Compound; Symmetry; System; Method; Result; experiment
stannite CZTSe; -; -; SG4; ΔHf -0.34 eV atom⁻¹; Cu2ZnSnSe4 (I-4): formation enthalpy = -392 kJ/mol (calorimetry of direct synthesis from the elements)
Y3Sc3AsTe5; Cm; -; rVV10; near-Fermi-level density of states (DOS, window half-width ≈ 0.4 eV) 0.542 states/eV per atom; -
PbGe₄Se₃Te₂; #107; -; DFT-PBEsol; average volume per atom 25.5 A^3/atom; -
cubic barium disilicide; -; +2.4% biaxial strain in the (001) plane, other dimensions held; DFT-PBEsol; "E(ε) − E(0) 11.06 meV per atom; mean in-plane stress (negative in compression) 2.812 GPa"; -